Task: estimate the DFT-LDA result for zinc-blende InSb (F-43m).
Answer: volume 33.5 Å³/atom
As measured, InSb (F-43m) has a volume of 33.85 Å³/atom (diffraction).

Task: estimate the r2SCAN meta-GGA result for hcp Zn (under 8 GPa).
Answer: density of states within about 0.2 eV of the Fermi level 0.175 states/eV per atom

Task: estimate the DFT-LDA result for In1 P1 (biaxially strained by +0.75% in the (001) plane).
Answer: hole mass (harmonic mean over directions) 0.076 m_e
In the lab, unstrained In1 P1 (F-43m) shows a hole mass of 0.56 m_e (300 K).

Task: estimate the GGA-PBEsol result for TaO (Pm-3m) (remark: without LO-TO splitting).
Answer: highest zone-center phonon 529 cm-1

Q: What does GGA-PBEsol give for Al1 Co2 Nb1 (P4/mmm, No. 123)?
A: The elastic Debye temperature is 508.0 K.

Q: What does optB88-vdW give for SbPS4 (I-4)?
A: The hole mass (harmonic mean over directions) is 0.620 m_e.

Task: estimate the GGA-PBEsol result for C1 O2 (I-42d, No. 122).
Answer: density 3.188 g/cm³, mean distance to the nearest neighbour 1.396 Å, lattice constant a 3.927 Å, lattice constant c 5.945 Å and mean distance from the C site to its 4 nearest neighbours 1.396 Å
Measurements on C1 O2 (dry ice, Pa-3) find a density of 1560 kg/m³.

Task: estimate the BLYP result for In2 N1 Sb1 (R3m, No. 160) (remark: doubtful).
Answer: mean Fermi velocity 4.680 10⁵ m/s

Task: estimate the GGA-PBEsol result for B2AsSb (P-4m2) (-0.75% biaxial strain in the (001) plane) (remark: without LO-TO splitting).
Answer: highest zone-center phonon 682 cm-1

Task: estimate the GGA-PBEsol result for hexagonal close-packed Li.
Answer: volume 20.2 Å³/atom
As measured, it has a volume of 21.34 Å³/atom (78 K, diffraction).

Q: What does GGA-PBE give for B1 In2 P1 Sb2 (I-4m2, No. 119)?
A: The formation energy is 0.19 eV/atom.

Q: What does GGA-PBEsol give for Ta2Si (I4/mcm)?
A: The lattice constant a is 6.141 Å, the lattice constant c is 5.038 Å, the density is 13.63 g/cm³ and the mean distance to the nearest neighbour is 2.587 Å.
Experimentally, Ta2Si (I4/mcm) has a = 6.157 Å (tetragonal) and a density of 13.5 g/cm³ (C16).

Q: What does GGA-PBEsol give for TiIn2 (P4/mmm)?
A: The formation energy is -0.08 eV/atom.

Q: What does GGA-PBEsol give for zinc-blende BP (ε_[111] = +1%, uniaxial)?
A: The energy relative to the unstrained cell is 1.314 meV/atom and the uniaxial stress, positive in tension is 4.029 GPa.

Task: estimate the r2SCAN meta-GGA result for rock-salt ZrC (under 6 GPa) (remark: without LO-TO splitting).
Answer: highest zone-center phonon 427 cm-1
When ZrC (Fm-3m) at ambient pressure is measured, the zone-centre TO phonon is 13 THz (zone-centre optical mode, TO and LO not distinguished).

Task: estimate the GGA-PBEsol result for Rb1 S2 Y1 (R-3m, No. 166).
Answer: volume 26.4 Å³/atom
Experimentally, it has a volume of 26.95 Å³/atom (302 K, diffraction).